Computed values

compound, space group, system, functional, remark, result, lab value
ZnTe, "P63mc, no. 186", biaxially strained by +2% in the (0001) plane, DFT-PBEsol, -, strain along the (0001) plane normal -1.098 %, -
MoAg, "Pmma, no. 51", -, PET-OMAD-S (machine-learned potential), without LO-TO splitting, highest optical phonon frequency at Γ 221 cm^-1, -
Nb3NiZn, "I4mm, no. 107", "uniaxial strain ∥ [100]: +1.6%, transverse dimensions constant", DFT-PBE, -, density of states within about 0.2 eV of the Fermi energy 0.703 states/eV per atom; E(ε) − E(0) 2.222 meV/atom; uniaxial normal stress (compression negative) 3.415 GPa, -
AgAu3C8, "Amm2, no. 38", -, rev-vdW-DF2, -, E_f 2.2 eV/atom, -
CsRbMnHgF6, P42/mmc, -, HSEsol, -, maximum atom-resolved spin moment 4.498 μB, -
Ca3Ti2SnO9, "Cm, no. 8", -, MACE-MPA-0 (machine-learned potential), without LO-TO splitting, highest optical phonon frequency at Γ 789 cm^-1, -
Ti2SiGe, P2/m, -1.2% uniaxial strain along [100], PET-OMat-S (machine-learned potential), -, E(ε) − E(0) 0.838 meV/atom; uniaxial normal stress (compression negative) -1.495 GPa, -
ordered Zr0.25Ti0.75O2, "C2/m, no. 12", biaxially strained by -1% in the (001) plane, DFT (LDA), -, calculated E_g^dir 2.048 eV, -
LaYSc2O6, "Cm, no. 8", +2% biaxial (001) strain at constant perpendicular cell length, DFT-PBE, -, calculated VBM–CBM gap 3.4 eV, -
SnPtTe4, "C2/m, no. 12", -, PBE+D3(BJ), -, E_f -0.2 eV/atom, -
Rb2MnFeF8, "P21/c, no. 14", -, PBE+U, -, average volume per atom 16 Å^3/atom, -
TiSe2O6, "P21/c, no. 14", -, DFT-r2SCAN, doubtful: it includes the strain energy of another functional's geometry, E_f -1.6 eV/atom, -
Cu2V2O7, C2/m, +3.38% shear strain between [100] and [010], PET-OMat-S (machine-learned potential), -, E(ε) − E(0) 0.440 meV/atom; shear stress σ_s 0.288 GPa, -
Gd2O3, "P-3m1, no. 164", at the lattice parameters of Y2O3, DFT-PBEsol, without LO-TO splitting, highest optical phonon frequency at Γ 508 cm^-1, "unstrained Gd2O3 (Ia-3): highest zone-centre phonon = 569 cm⁻¹ (powder, Raman)"
beta-GaSe, "P63/mmc, no. 194", -, PBEsol+D3(BJ), -, average volume per atom 23 Å^3/atom, volume = 24.24 Å³/atom (diffraction)
Cd6S5Te, "P3m1, no. 156", biaxially strained by -1.5% in the (0001) plane, DFT-PBEsol, -, strain along the (0001) plane normal 1.378 %, -
Fe, "I4/mmm, no. 139", -1.2% [001] uniaxial strain, MACE-MPA-0 (machine-learned potential), -, max. Γ phonon freq. (computed cell) 130.5 cm^-1, -
MgFe2O4, "Cmcm, no. 63", -, DFT-PBE, -, net magnetization 0.0 Bohr magnetons per atom, "MgFe2O4 (spinel, Fd-3m): saturation moment per atom = 0.157 μB"
zinc-blende Si0.5Ge0.5, "F-43m, no. 216", at 4 GPa, GW (G0W0@PBEsol), -, calculated VBM–CBM gap 0.9 eV, "Si0.5Ge0.5 (alloy, amorphous): optical gap = 1.45 eV (film, hydrogenated a-Si,Ge:H, about 50 at.% Ge, glow discharge, Tauc plot)"
CsTlCl3, "Pm-3m, no. 221", -, SevenNet-0 (machine-learned potential), -, average volume per atom 35 Å^3/atom, -
Pb2ZrTiO6, Pmm2, -1.5% uniaxial strain along [010], PBEsol0, -, calculated E_g^dir 4.293 eV, -
orthorhombic NiGe, -, biaxially strained by -2.4% in the (100) plane, DFT-PBEsol, -, lattice parameter a 5.474 angstrom; cell length b 3.359 angstrom; unit-cell edge length c 5.596 angstrom; density ρ 8.476 g/cc; mean nearest-neighbour distance 2.323 angstrom; shortest center-to-vertex distance in the Ge coordination polyhedron 2.323 angstrom, "NiGe (Pnma): a = 5.4, b = 3.45, c = 5.85 Å (powder, X-ray diffraction, on the paper's own axes)"
WFe, "Cmmm, no. 65", -, PBE+rVV10L, doubtful: it includes the strain energy of another functional's geometry, E_f 0.1 eV/atom, -
K2AgFeF6, "Fm-3m, no. 225", -, DFT-r2SCAN, not the ground state; doubtful, hole effective mass (harmonic mean over directions) 1.417 m_0, -